Calculated properties

* In6AsSb5 (No. 38): MACE-MPA-0 (machine-learned potential) (remark: doubtful: it relaxed to a cell whose proportions differ from the given one's by over 8%) formation energy per atom 0.0 eV per atom
* lutetium dodecaboride(001) surface (No. 225), 7.4 Å film: DFT (r2SCAN) N(E) within ~0.2 eV of E_F 0.247 states/eV per atom
* lead dioxide(100) surface (No. 12), 7.8 Å film: HISS electron affinity 7.3 eV
* vanadyl molybdate (No. 8): DFT-PBEsol calculated energy gap 0.0 eV [experimental value: VMoO5 (P4/n): band gap 1.6 eV (photoacoustic spectroscopy)]
* Hf3SiC(110) surface (No. 63), 13.0 Å film: hybrid DFT (HSE06) N(E) within ~0.2 eV of E_F 0.390 states/eV per atom
* AuNiPd2(11-20) surface (No. 166), 6.9 Å film: r2SCAN+rVV10 (remark: doubtful: it includes the strain energy of another functional's geometry) specific surface energy 2.0 J/m2
* cesium auride oxide (No. 194): DFT (r2SCAN) unit-cell parameter a 7.862 Å, unit-cell edge length c 7.095 Å [experimental value: a = 7.83 Å (X-ray diffraction)]
* Ni2Zr2Sc(100) surface (No. 127), 14.5 Å film: DFT (r2SCAN) mean nearest-neighbour (NN) spacing 2.598 Å, film thickness measured between the outermost atomic centers 12.72 Å, shortest interatomic contact 2.501 Å
* Bi2Te3-type indium(III) telluride (No. 166), iodine at the tellurium position (6-fold site), 1 in 21: DFT (r2SCAN) (remark: doubtful: it includes the strain energy of another functional's geometry) energy of substitution -1.2 eV
* ZrSc2N2(11-20) surface (No. 166), 11.2 Å film: BEEF-vdW calculated energy gap 0.0 eV
* GaAl3Y2La2 (No. 115): PET-OMAD-S (machine-learned potential) VRH shear modulus G 22.49 GPa, Young's modulus (Voigt–Reuss–Hill average) 59.76 GPa, largest normal-mode wavenumber at the simulation cell's Brillouin-zone center 239.4 cm-1, mixing enthalpy with respect to Fm-3m LaYAl2 and Fm-3m LaYGa2 3.605 meV per atom, Hill-averaged Poisson ratio 0.329, longitudinal wave speed c_L in a polycrystal 4.114 km s⁻¹
* La2OSe2 (Ibam), Sb substituting for Se, 1 in 12: hybrid DFT (HSE06) calculated maximum gap around the Fermi energy 0.849 eV, calculated energy gap between occupied and unoccupied states 0.849 eV, total spin magnetic moment of the cell 1 μ_B, largest local spin magnetic moment μ_spin 0.402 μ_B